Formula; Symmetry; Case; Functional; Result; expt.
Ge₂STe; Cm; -2.4% uniaxial strain along [100]; DFT-PBEsol; volume 22.3 Å³ per atom; -
Mn₃Ta₃Sb₂; Pmm2; +2.4% biaxial strain in the (010) plane, other dimensions held; DFT-PBE; "density of states within about 0.2 eV of the Fermi level 0.705 states/eV per atom; spin polarisation near the Fermi level 28.72 %; largest spin moment on one atom 2.544 μB; energy relative to the unstrained cell 20.24 meV/atom; mean in-plane stress, positive in tension 7.580 GPa"; -
AlCuO₂; P3m1; -; MACE-MPA-0 (machine-learned potential); formation energy -1.79 eV per atom; -
CsRbW4N12; F-43m; on the lattice of CsRbW4O12; DFT (LDA); density of states within about 0.4 eV of the Fermi level 0.782 states/eV per atom; -
D022 VAl3; I4/mmm; -; DFT-PBE; bulk modulus 121 GPa; -
HgVLu; Fmm2; -; DFT-PBEsol; bulk modulus 85 GPa; -
PbMgLi₂; Fm-3m; -; DFT-r2SCAN; volume 19.5 Å³ per atom; volume = 19.49 Å³/atom (diffraction)
c-BAs; -; -; GFN1-xTB (tight binding); volume 13.1 Å³ per atom; volume = 13.63 Å³/atom (diffraction)